Simulation summary

PBEsol gives GeSiO4 (space group Cmmm) (same cell size and shape as SnSiO4) (remark: without LO-TO splitting) a top zone-centre optical mode of 710 cm^-1. SevenNet-l3i5 (machine-learned potential) gives GdAlO3 (space group C2/m) a lowest zone-center optical phonon frequency (negative if imaginary) of -92.28 cm^-1. SevenNet-0 (machine-learned potential) predicts that rutile FeF2 (space group P42/mnm) (+0.5% uniaxial strain along [001]) has a lowest zone-center optical phonon frequency (negative if imaginary) of 80.51 cm^-1. PBE+D3(BJ) predicts that TaNBr (space group P-3m1) has an enthalpy of formation of -0.55 eV per atom. PBEsol gives a 2D sheet of WSe2 (+1% in-plane biaxial strain) an EA of 3.63 eV. PBE predicts that K2RuCl3Br3 (space group R3m) (biaxially strained by +3% in the (0001) plane) has a calculated band gap of 0.00 eV. MACE-MPA-0 (machine-learned potential) predicts that RuO2 (space group P4_2/mnm) (biaxially strained by +2.4% in the (001) plane) has a mean atomic volume of 11.2 Å³/atom. In the lab, unstrained RuO2 (P42/mnm) shows a volume of 10.45 Å³/atom (diffraction). SevenNet-0 (machine-learned potential) predicts that SnGeSi6 (space group P-42m) has a mean atomic volume of 22.1 Å³/atom. HSE06@PBE predicts that AlIn3O6 (space group R3) (-3% biaxial strain in the (10-10) plane) has a calculated minimum vertical band gap of 3.306 eV. r2SCAN+D3(BJ) predicts that tetragonal BiOBr (space group P4/nmm) (remark: without LO-TO splitting) has a top zone-centre optical mode of 474 cm^-1. PBEsol predicts that Ag5PS4 (space group Cmc21) has a calculated band gap of 0.74 eV. r²SCAN gives ThPt2Si2 (space group I4/mmm) an electronic density of states near the Fermi level (within about 0.2 eV) of 0.451 states/eV per atom.